Computed values

| Compound | Symmetry | Theory | Remark | Cell volume per atom [Å^3/atom] | observed |
|---|---|---|---|---|---|
| orthorhombic HfMoSi | Fmmm | PET-OMAD-S (machine-learned potential) | - | 15.9 | - |
| trigonal Ga₄Al₂As₅Sb | P3m1 | DFT-PBEsol | - | 23.7 | - |
| tetragonal Mn₃NiN | P4̄m2 | MACE-MPA-0 (machine-learned potential) | doubtful | 10.6 | Mn3NiN (Pm-3m): volume 11.74 Å³/atom (diffraction) |
| rhombohedral KBiSe₂ | R3m | DFT-r2SCAN | - | 30.8 | KBiSe2 (R-3m): volume 30.22 Å³/atom (298 K, diffraction) |